According to r2SCAN meta-GGA, zinc-blende cadmium sulphide (F-43m) (-2% uniaxial strain parallel to [001]) (remark: without LO-TO splitting) has a top zone-centre optical mode of 231 cm-1. Measurements on CdS (F-43m) find a highest zone-centre phonon of 246 cm⁻¹ (film, 4.1 nm, 100 K, in situ resonant Raman). According to HSE06 hybrid DFT, Li2Se (Fdd2) has a computed bandgap of 3.66 eV. At the DFT (PBEsol) level, Mg2NiAu (Fm-3m) shows a bulk modulus K of 96 GPa. According to DFT (PBEsol), Cu5Ge (Cmmm) has a Debye temperature from elastic constants of 343.9 K. According to DFT (PBEsol), RbGaBr2Cl (P-1) has a bulk modulus K of 8 GPa. At the GAM level, Cr3N (P6322) (-4.5% biaxial strain in the (0001) plane) shows a V/N of 9.7 Å^3/atom. According to HISS, MgRh5 (R32) has a lowest optical phonon frequency at Γ (imaginary shown as negative) of -105.8 cm-1. According to PET-MAD-S 1.6 (machine-learned potential), La4Al4SeS (C2/m) has a bulk modulus K of 64 GPa. At the OFR2 level, BeZn3Te4 (P-4m2) (-1.2% biaxial strain parallel to (100)) shows a V/N of 26.0 Å^3/atom. At the BEEF-vdW level, Ta3Li2 (I4/mmm) shows an average DOS within approximately ±0.4 eV of the Fermi level of 0.756 states/eV per atom. At the r2SCAN meta-GGA level, stannite-type Cu2HgSiTe4 (+3% biaxial strain parallel to (110)) shows a lattice parameter a of 6.182 angstrom, a lattice constant c of 12.20 angstrom, a D_calc of 6.180 g/cm3, a mean NN distance of 2.621 angstrom, a minimum first-shell coordination distance d_min of Hg of 2.861 angstrom and a longest Hg–neighbour distance in the first coordination sphere of 2.906 angstrom. As measured, unstrained Cu2HgSiTe4 (stannite, I-42m) has a = 6.092, c = 11.831 Å (300 K) and a density of 6.551 g/cm³ (300 K, X-ray). According to DFT (PBEsol), Mg2NiAg (Fm-3m) has a lowest optical phonon frequency at Γ (imaginary shown as negative) of 105.6 cm-1, an electron-phonon mass enhancement parameter λ of 0.221 and an electron MFP at 300 K of 18.18 nm. At the DFT (PBEsol) level, Nb4W (I4/m) (-0.75% biaxial strain parallel to (001)) shows an average DOS within approximately ±0.2 eV of the Fermi level of 1.100 states/eV per atom, a strain energy of 1.543 meV atom⁻¹ and a mean in-plane stress σ∥ (positive = tensile) of -2.067 GPa. According to DFT-LDA, CaZnPN (P4/nmm) has a ΔHf of -0.86 eV atom⁻¹. At the PBEsol+SOC level, ZnNi (R-3m) shows an average DOS within approximately ±0.2 eV of the Fermi level of 0.711 states/eV per atom. According to DFT (PBEsol), ZrCu2Al (P6_3/mmc) has an elastic stiffness c33 of 247.6 GPa, an elastic stiffness c44 of 72.49 GPa, a VRH Poisson's ratio of 0.273, a polycrystalline longitudinal sound velocity of 5.966 km/s, a polycrystalline transverse sound velocity of 3.336 km/s and a Debye temperature from elastic constants of 448.1 K. At the HSE06 hybrid DFT level, cuprite (copper(I) oxide) shows a lattice parameter a of 4.281 angstrom, a D_calc of 6.056 g/cm3, a mean NN distance of 1.854 angstrom and an average distance d_avg from O to the 4 nearest atoms of 1.854 angstrom. In the lab, Cu2O (Pn-3m) shows a = 4.25 Å and a density of 6 g/cm³ (cubic, 298 K). According to MACE-MPA-0 (machine-learned potential), In4AlAs3Sb2 (R3m) (+1.5% biaxial strain parallel to (0001)) has a V/N of 31.5 Å^3/atom. At the HSE06 hybrid DFT level, Ti2TaC3 (Immm) shows a V/N of 10.3 Å^3/atom. According to DFT (PBEsol), In3GaSbAs3 (Amm2) (+1.2% biaxial strain parallel to (100)) has a V/N of 28.7 Å^3/atom. At the AM05 level, La2YTi (Pmmm) (on the lattice of La2YSc) (remark: doubtful: it relaxed to a cell whose proportions differ from the given one's by over 8%) shows an average DOS within approximately ±0.2 eV of the Fermi level of 1.490 states/eV per atom and a mean carrier speed at the Fermi energy of 2.458 10⁵ m/s. At the r2SCAN+D3(BJ) level, In2Al3PAs4 (I-4m2) (remark: without LO-TO splitting) shows a top zone-centre optical mode of 417 cm-1. At the HSE06 hybrid DFT level, SrAg2SiSSe3 (P1) shows a computed direct band gap of 1.750 eV and a hole eff. mass (directional harmonic avg.) of 0.354 m_0. According to WC, ZrScAg8 (P4/m) has a V/N of 17.4 Å^3/atom.